Computed values

## hexagonal SrMn(CO3)2 (space group P63/m)
r2SCAN+U results
remark: without LO-TO splitting
highest Γ-point phonon frequency: 1430 1/cm

## tetragonal Rb3ReO5 (space group P-421m)
r2SCAN0 results
remark: without LO-TO splitting
highest Γ-point phonon frequency: 940 1/cm

## orthorhombic Cs2HfWB2O9 (space group C2221)
r²SCAN results
remark: without LO-TO splitting
highest Γ-point phonon frequency: 1350 1/cm

## cubic In2Po2O7 (space group Fd-3m)
r2SCANh results
remark: without LO-TO splitting
highest Γ-point phonon frequency: 622 1/cm

## monoclinic Ga3BN4 (space group Cm)
HSE results
remark: without LO-TO splitting
highest Γ-point phonon frequency: 843 1/cm

## cubic IrB (space group F-43m)
HSEsol results
remark: without LO-TO splitting
highest Γ-point phonon frequency: 639 1/cm

## orthorhombic Ga3P4H3 (space group Cmc21)
HSEsol results
remark: without LO-TO splitting
highest Γ-point phonon frequency: 2433 1/cm

## RaTiO3 (space group R3m)
r²SCAN results
remark: without LO-TO splitting
highest Γ-point phonon frequency: 574 1/cm

## orthorhombic CsBeB3O6 (space group Pna21)
r²SCAN results
remark: without LO-TO splitting
highest Γ-point phonon frequency: 1564 1/cm

## Ti7SiO16 (space group R32)
r2SCANh results
remark: without LO-TO splitting
highest Γ-point phonon frequency: 803 1/cm

## chalcopyrite AgGaS2
r2SCANh results
remark: without LO-TO splitting
highest Γ-point phonon frequency: 366 1/cm
lab value: highest zone-centre phonon 368.3 cm⁻¹ (E(TO) mode)

## monoclinic ordered ZnI1.5Cl1.5 (space group C2)
r2SCANh results
remark: without LO-TO splitting
highest Γ-point phonon frequency: 300 1/cm

## monoclinic Ba9La2Ti12O36 (space group Cm)
r²SCAN results
remark: without LO-TO splitting
highest Γ-point phonon frequency: 807 1/cm

## orthorhombic Rb4Hf4Ge3O16 (space group Pba2)
r2SCANh results
remark: without LO-TO splitting
highest Γ-point phonon frequency: 859 1/cm

## triclinic Ca10Cr4O17(PO4)2 (space group P1)
PBEsol+U results
remark: without LO-TO splitting
highest Γ-point phonon frequency: 1053 1/cm

## tetragonal ZnGaAlSiAs4 (space group I-4)
HSEsol results
remark: without LO-TO splitting
highest Γ-point phonon frequency: 404 1/cm